RuCoNiAl [F-43m], (110) surface, 8.1 Å film | r2SCAN meta-GGA (remark: doubtful: it includes the strain energy of another functional's geometry) | surface energy γ 2.13 J m-2
MoSTe [Cm], sheet, 3 layers | HSE06@PBE (remark: doubtful) | E_vac − E_VBM 4.94 eV
(0001) AlGaO3 surface [R-3], 8.9 Å film | WC (remark: doubtful: it includes the strain energy of another functional's geometry) | surface energy γ 1.54 J m-2
(11-20) ordered HgSe0.5Te0.5 surface [P3m1], 11.2 Å film | DFT (PBEsol) | E_vac − E_VBM 5.13 eV
NbTaO4 [Cm], sheet, 2 layers | DFT-LDA | mean density of states in a window of roughly ±0.2 eV centred on E_F 0.518 states/eV per atom
WMo3Te8 [Pm] | PBE+D3(BJ) | unit-cell edge length a 6.315 Å | b 3.477 Å | cell length c 13.34 Å | calculated density 8.481 g cm⁻³ | mean nearest-neighbour distance 2.734 Å | angle between the a and c axes of the conventional cell 94.05 deg
TaW2Si6 [C2/m], neutral W vacancy, 27-atom cell | DFT (PBEsol) | mean density of states in a window of roughly ±0.4 eV centred on E_F 0.259 states/eV per atom
Ti2CuAl [Pmmm], (110) surface, 9.3 Å film | DFT (PBE) | surface energy γ 1.71 J m-2
(100) Pb2Al2ZrCa surface [I4mm], 6.4 Å film | DFT-LDA | work function Φ 3.93 eV
2H-CuGaO2 [P63/mmc], (11-20) surface, 7.6 Å film | SevenNet-l3i5 (machine-learned potential) | surface energy γ 0.85 J m-2
GaGeTe, neutral Ge vacancy in a sheet, 24-atom cell, from the pure elements | DFT (PBEsol) | formation energy 1.91 eV
CdMg2O3 [I4/mmm], neutral vacancy on the O sublattice (next to 4 Cd and 2 Mg), 30-atom cell | DFT (PBEsol) | mean radial displacement of the defect's first coordination shell (positive outward) -0.094 Å | greatest distance moved by any host atom 0.211 Å
(001) ZnMg2O3 surface [Immm], 9.1 Å film | DFT (PBE) | calculated direct band gap 1.355 eV
(110) zinc-blende SnC surface [F-43m], 9.0 Å film, hydrogen-capped | DFT-LDA | calculated band gap 1.71 eV
HfSSe [P2/m], Nb atom occupying a Hf lattice site (next to 4 S and 2 Se), under -3% of biaxial strain in the (100) plane ({0001} on the underlying hexagonal axes), 1 in 8 | DFT-LDA (remark: doubtful: it includes the strain energy of another functional's geometry) | ΔE_sub 1.85 eV
wurtzite InSb [P63mc] | SCAN (remark: doubtful: it includes the strain energy of another functional's geometry) | enthalpy of formation -0.17 eV atom⁻¹ [measured: InSb (F-43m): formation enthalpy = -30.5 kJ/mol (298.15 K)]
zinc-blende AlN | PET-OMat-S (machine-learned potential) | compression modulus 190 GPa [measured: AlN (wurtzite, P63mc): bulk modulus = 210 GPa (300 K)]
Os4Cs2O11N [P1], far pair | r²SCAN+SOC (remark: doubtful: it includes the strain energy of another functional's geometry) | pair interaction energy (negative = attractive) 0.132 eV
CsCl-type LiHg [Pm-3m] | DFT-LDA | mean density of states in a window of roughly ±0.4 eV centred on E_F 0.316 states/eV per atom
AgSbTe2 [R-3m], (11-20) surface, 6.5 Å film | DFT (PBE) | calculated band gap 0.00 eV [measured: bulk AgSbTe2 (alloy, Fm-3m): optical gap = 0.38 eV (295 K, infrared diffuse reflectance onset)]
CoSb3 [Im-3], neutral vacancy on the Sb sublattice, 32-atom cell | DFT (PBEsol) (remark: doubtful: the moment doesn't fit the electron count, so bands are partly filled on this k-mesh) | total spin moment per cell 0.663 μ_B | largest local magnetic moment (spin contribution) 0.245 μ_B
NbBiCs4Cl12 [R-3m] | r2SCAN meta-GGA | V/N 33.3 Å³/atom
beta-PbO, sheet, 1 layer | PBE+D3(BJ) | enthalpy of formation -1.04 eV atom⁻¹
ScInO3 [C2/m] | PW91 | orientationally averaged effective hole mass (harmonic average) 2.721 m_e